Calculated properties

PET-OMat-S (machine-learned potential) gives CoRuNi$_2$Si$_4$ in P4mm (remark: without LO-TO splitting) a highest Γ-point phonon frequency of 410 1/cm. HSE06 hybrid DFT predicts that K$_2$CdGeSe$_3$S in Cm has a cell parameter a of 6.811 angstrom, a b lattice parameter of 11.38 angstrom, a length of lattice vector c of 6.635 angstrom, a D$_{calc}$ of 3.995 g/cc and an average nearest-neighbor distance of 2.594 angstrom. In the lab, BaFe4O7 (P63/m) shows a volume of 13.27 Å³/atom (diffraction). SevenNet-0 (machine-learned potential) gives BaFe$_4$O$_7$ in P6$_3$/m (remark: not the ground state) an average volume per atom of 14.0 Å3/atom. vdW-DF gives CaCoIn2 in Cmcm (on the lattice of CaIrIn2) a near-Fermi-level density of states (DOS, window half-width ≈ 0.2 eV) of 0.842 states/eV per atom. PBEsol+D3(BJ) gives C$_{20}$H$_{14}$N$_2$S$_6$ in P2$_1$/c (at a pressure of 3 GPa) a theoretical energy band gap of 0.54 eV. DFT (PBEsol) gives RbKAuP in P2$_1$/m a direction-averaged hole mass m$_h$ (harmonic mean) of 1.402 m_e. PBEsol+SOC predicts that CoPtNi3Al3 in P4mm has a near-Fermi-level density of states (DOS, window half-width ≈ 0.2 eV) of 0.666 states/eV per atom. DFT (PBEsol) gives ZrTa$_6$C$_7$ in C2/m (+3% biaxial strain parallel to (001), zero out-of-plane strain) a near-Fermi-level density of states (DOS, window half-width ≈ 0.4 eV) of 0.317 states/eV per atom, an E$_{strained}$ − E$_{unstrained}$ of 45.70 meV/atom and a half-trace of the in-plane stress tensor (compression negative) of 20.44 GPa. DFT (PBEsol) gives Fe$_5$Zn$_4$Si in P4/mmm (remark: without LO-TO splitting) a highest Γ-point phonon frequency of 361 1/cm. r2SCAN meta-GGA gives Ta$_7$Cu$_6$ in R$\bar{3}$m (biaxial ε$_∥$ = +0.5%, (0001) plane) a cell parameter a of 4.986 angstrom, a length of lattice vector c of 27.24 angstrom, a D$_{calc}$ of 14.00 g/cc, an average nearest-neighbor distance of 2.579 angstrom, a shortest center-to-vertex distance in the Cu coordination polyhedron of 2.449 angstrom and a longest Cu–neighbour distance in the first coordination sphere of 3.022 angstrom. r2SCAN+D3(BJ) predicts that C$_4$H$_{12}$Br$_6$O$_4$Ta$_2$ in P$\bar{1}$ (at a pressure of 1 GPa) (remark: doubtful) has an electron effective mass m* of 6.62 m_e. DFT (PBEsol) gives VTa$_8$ in I4/mmm (remark: without LO-TO splitting) a highest Γ-point phonon frequency of 205 1/cm. DFT (PBEsol) gives CuNbO$_3$ in P2$_1$/c (biaxial ε$_∥$ = +1%, (001) plane) a strong-absorption onset (α = 10 μm⁻¹) of 1.500 eV, a R(589 nm) of 36.99 %, a real part of the complex refractive index at 589 nm of 3.316, an imaginary refractive index (589 nm) of 1.556, a real part of the complex refractive index at 193 nm of 1.851 and an imaginary refractive index (193 nm) of 1.451. r2SCAN+SOC predicts that Zr$_2$Cu$_2$GeSiSb$_2$ in P$\bar{4}$m2 has a formation energy per atom of -0.45 eV per atom. r2SCAN+D3(BJ)-ATM predicts that C$_6$H$_2$B$_2$Cl$_2$O$_4$ in P$\bar{1}$ (at a pressure of 2 GPa) has a theoretical energy band gap of 3.46 eV. HSE06 hybrid DFT gives Hf$_6$MoCu in Pmmm a near-Fermi-level density of states (DOS, window half-width ≈ 0.2 eV) of 0.860 states/eV per atom.